First-principles data

Within B1WC, monoclinic BaSb3 in P21/c is found to have a theoretical bandgap energy of 1.03 eV. tetragonal Na2Zn2AsP in P-4m2 was studied in TPSS, where its theoretical bandgap energy equals 0.28 eV. Within PBEsol, tetragonal Sr2Y2O5 in P4/mmm is found to have an electron effective mass of 0.37 m0. Within PBEsol, rhombohedral Y3ScO6 in R-3 is found to have an average volume per atom of 13.9 A^3/atom. Within PBEsol, trigonal Fe7Co2 in P-3m1 (ε_biax = +1.5% in the (0001) plane) is found to have a magnetic moment per atom of 2.31 μB/atom. orthorhombic Cd4Hg2SeSTe4 in C222 (ε_biax = -0.5% in the (001) plane) was studied in GAM, where its average volume per atom equals 35.4 A^3/atom. Within PET-OMAD-S (machine-learned potential), rhombohedral ZnAl4As4S in R3m is found to have a formation energy from the elements of -0.50 eV atom⁻¹. Within r2SCAN+rVV10, monoclinic C7H5P in Pc (constrained to the C7H5As lattice) is found to have an electron effective mass of 2.23 m0. Within HSE06, tetragonal BeCu2HfTe4 in I-4 is found to have a theoretical min. direct gap of 2.080 eV. triclinic C9H7N3OTe in P-1 was studied in HSE06+D3, where its crystal density equals 2.098 g cm⁻³, its avg. NN distance r_NN equals 1.194 Å, its a equals 6.629 Å, its unit-cell parameter b equals 8.941 Å, its c lattice constant equals 9.092 Å and its average Te-site bond length (2 nearest neighbors) equals 2.104 Å. Within HSE06, monoclinic Cu4MnSi2S7 in C2 is found to have a formation energy from the elements of -0.69 eV atom⁻¹. hexagonal K3Bi in P63/mmc was studied in r2SCAN, where its lowest zone-center optical phonon frequency (negative if imaginary) equals 29.35 cm⁻¹. Within LDA, monoclinic AsSeF in P21 is found to have a hole effective mass (harmonic mean over directions) of 0.500 m0. Within PBEsol+SOC, NaReF6 in Fm-3m is found to have a highest spin moment of any atom of 1.439 μB and a magnitude of the largest atomic orbital magnetic moment of 0.694 μB. Within SevenNet-0 (machine-learned potential), trigonal LaAg3Sb2 in P-3m1 is found to have a formation energy from the elements of -0.42 eV atom⁻¹. monoclinic C2N2O6S2 in C2/c (external pressure of 6 GPa) was studied in r2SCAN+D3(BJ), where its lowest zone-center optical phonon frequency (negative if imaginary) equals 83.17 cm⁻¹. Within r2SCAN, hexagonal GeAs2O7 in P63/m is found to have a hole effective mass (harmonic mean over directions) of 2.664 m0. Within r2SCAN+rVV10, C6H10S2 in P21/c is found to have a hole effective mass (harmonic mean over directions) of 1.467 m0. Within HSE06, cubic LiBa4Nb3O12 in Im-3m is found to have a formation energy from the elements of -2.99 eV atom⁻¹. Within r2SCAN, monoclinic Hf2Ti4PtSb in Pm is found to have an average volume per atom of 18.0 A^3/atom. Within MACE-MPA-0 (machine-learned potential), orthorhombic AlB4N5 in Imm2 is found to have an average volume per atom of 6.8 A^3/atom. monoclinic Mg6Te5Se in C2/m ([001], [010] shear strain component = +1.2%) was studied in HSE06, where its theoretical min. direct gap equals 1.179 eV, its strain energy per atom equals 0.393 meV per atom and its τ equals 0.418 GPa. Within HSE06, hexagonal Y2GeC in P63/mmc is found to have a lowest zone-center optical phonon frequency (negative if imaginary) of 56.89 cm⁻¹. hexagonal Hf6PtAl2 in P-62m (under uniaxial strain of -0.8% in the [1-100] direction) was studied in r2SCAN, where its mean ε_trans equals 0.239 %. rhombohedral Zr2V2C3N in R-3m was studied in r2SCAN+SOC, where its theoretical bandgap energy equals 0.00 eV. As measured, unstrained Nb2Se3 (P21/m) has a band gap of 0 eV (a metal, no gap). Within LAK, monoclinic Nb2Se3 in P21/m ([001], [010] shear strain component = +4.5%) is found to have a theoretical bandgap energy of 0.00 eV. monoclinic SnIBr2 in C2/m (under biaxial strain of -3% in the (001) plane, other dimensions fixed) was studied in HSE06+D3, where its theoretical min. direct gap equals 3.111 eV. tetragonal BaAs2Nb2O9 in I4/mmm was studied in r2SCAN+D3(BJ), where its threshold energy for strong absorption (10 per micrometer) equals 3.218 eV, its reflectance R at λ = 589 nm equals 21.56 %, its n(589 nm) equals 2.734, its extinction coefficient κ (λ = 589 nm) equals 0.004, its n(193 nm) equals 1.829 and its extinction coefficient κ (λ = 193 nm) equals 1.373. hexagonal Nb4ZnAlC2 in P-6m2 was studied in BLYP (remark: doubtful: it includes the strain energy of another functional's geometry), where its formation energy from the elements equals -0.48 eV atom⁻¹. Measurements on MoB2 (hexagonal, P6/mmm) find a formation enthalpy of -96.2 kJ/mol (298 K). Within PBEsol, β-MoB2 is found to have a formation energy from the elements of -0.49 eV atom⁻¹. trigonal ZnAl2GeO6 in P-3m1 was studied in rev-vdW-DF2, where its average volume per atom equals 10.8 A^3/atom. Within r2SCAN, trigonal PdRu6Sn4 in P3m1 (external pressure of 3 GPa) (remark: doubtful) is found to have an average volume per atom of 16.7 A^3/atom.